Simulation summary

CeB6 (cerium hexaboride) (Pm-3m, #221), +1% uniaxial strain along [111] | r2SCAN (remark: without LO-TO splitting) | highest Γ-point phonon frequency 1292 1/cm [measured: unstrained CeB6 (Pm-3m): highest zone-centre phonon = 1271 cm⁻¹ (single crystal, 300 K, Raman scattering)]
CdZnSi2O6 (R3, #146) | SevenNet-l3i5 (machine-learned potential) | isotropic shear modulus μ (Hill approximation) 57.57 GPa | Young's modulus (Voigt–Reuss–Hill average) 148.4 GPa | C11 334.1 GPa | C12 135.5 GPa | C13 42.16 GPa | C33 121.0 GPa
Zn4TeSe3 (P-43m, #215) | PBE | hole effective mass mh* harmonically averaged over directions 0.200 m_0
Mo4GaAlC2 (P-6m2, #187) | optB88-vdW (remark: doubtful: it includes the strain energy of another functional's geometry) | formation energy -0.2 eV atom⁻¹
Pt2SeTe, atomically thin sheet | LDA (remark: doubtful) | work function 4.8 eV
ZrTi3O8 (C2/m, #12), at 3 GPa | LDA | d_max from O to its first coordination shell 2.059 angstrom | ΔV/V -1.236 %
LiAlCl2Br2 (Cm, #8) | PBE+D3(BJ) | calculated minimum direct energy gap 3.263 eV
La2ScFeO6 (Pm) | HSEsol | maximum local spin moment 4.140 μB